Compound; Space group; Case; Theory; Result; experiment
Cr2S2IBr; Pmm2; -; r2SCAN+rVV10; volume 23.9 Å3/atom; -
ZrY2O2I4; P3m1; -; optB86b-vdW; ΔE_f -2.17 eV per atom; -
ordered Hf0.5Zr0.5Tc; Fm-3m; -; isotropic Eliashberg theory in r2SCAN; isotropic Eliashberg T_c 0.3 K; -
SrY4As4 (strontium yttrium arsenide); I4/mmm; -; r2SCAN+rVV10; magnetization M 0.06 μB/atom; -
orthorhombic calcium metaplumbate; -; -; r2SCAN meta-GGA; "high-frequency dielectric constant 5.42; wavenumber of the lowest optical phonon at the Γ point -14 cm⁻¹; maximum zone-center phonon frequency with LO-TO splitting 622 cm⁻¹"; -
LuInGa2O6 (lutetium indium gallium oxide); Pna21; -; r2SCAN, averaged at 300 K; avg. m_h* 10.18 m_0; -
ZrTi2S6 (zirconium titanium sulfide); C2/m; spin polarization neglected; r2SCAN+rVV10; calculated band gap 0.42 eV; -
BaNiP2; Cmcm; -; r2SCAN, from the Fermi surface; average unscreened plasma frequency 0.34 eV; -
Mg5Hg3Sb (magnesium mercury antimonide); P63/mcm; -; DFT (PBEsol); ΔE_f -0.22 eV per atom; -
LiAlTiO4 (lithium aluminum titanium oxide); P4122; -; HSE06 hybrid DFT; calculated band gap 4.72 eV; -
K2LiGaF6 (potassium lithium gallium fluoride); Fm-3m; -; r2SCAN meta-GGA; volume 12.4 Å3/atom; -
Bi2Po3; P-3m1; -; HSE06 hybrid DFT; calculated band gap 0.22 eV; -
α-uranium trioxide; P-3m1; -; r2SCAN+rVV10; volume 12.7 Å3/atom; UO3 (Pm-3m): volume = 17.82 Å³/atom (diffraction)
K4CdP2 (potassium cadmium phosphide); R-3m; element: K; PBEsol, harmonic; "PBEsol frequency of the lowest zone-center optical mode (imaginary shown as negative) 52 cm⁻¹; PBEsol maximum zone-center phonon frequency without the nonanalytic term 344 cm⁻¹; PBEsol-calculated frequency of the lowest-lying cell-doubling phonon (negative for an unstable mode) 30 cm⁻¹; PBEsol minimum phonon frequency ω_min (negative if imaginary, otherwise set to 0) 0 cm⁻¹; highest phonon frequency calculated with PBEsol 372 cm⁻¹; centroid of the PBEsol phonon density of states 123 cm⁻¹"; highest zone-centre phonon = 355 cm⁻¹ (powder, far-infrared absorption)
ScZrSi2; Amm2; -; isotropic Eliashberg theory in PBEsol; isotropic Eliashberg T_c 0.0 K; -
NaSeO2F; Cc; -; r2SCAN meta-GGA; "density 3.42 g/cm3; energy above the convex hull of competing phases 33 meV/atom; cohesive energy of the solid 3.60 eV per atom"; -
intermetallic NiAgSn2; P-3m1; -; r2SCAN meta-GGA; ΔE_f -0.06 eV per atom; -
Cs3BiS4 (cesium bismuth sulfide); R3c; -; r2SCAN meta-GGA; ΔE_f -0.94 eV per atom; -
BiPSeS3; P-1; -; DD-r2SCANH with spin-orbit coupling; minimum direct energy gap less the fundamental gap with the dielectric-dependent hybrid DD-r²SCANH 0.05 eV; -
Re3BeAlSi4 (rhenium beryllium aluminum silicide); P4/nmm; -; r2SCAN meta-GGA; magnetization M 0.00 μB/atom; -
Ir2CaSiP; I4mm; -; linear response in PBEsol; electron-phonon interaction constant λ 0.25; -
Sr4ON2; R-3m; -; r2SCAN+rVV10; "density 4.21 g/cm3; energy above the convex hull of competing phases 77 meV/atom; cohesive energy of the solid 4.20 eV per atom; total DOS at the Fermi energy 0.36 per eV per atom"; -
BeScSiAs; P4/nmm; -; DFT (PBEsol); "electron-phonon-coupling-weighted log-average phonon energy 26.1 meV; twice the first moment of the Eliashberg function α²F(ω) 203 meV²"; -
double perovskite cesium silver indium bromide; Fm-3m; -; r2SCAN+rVV10, averaged at 300 K; avg. m_h* 0.64 m_0; -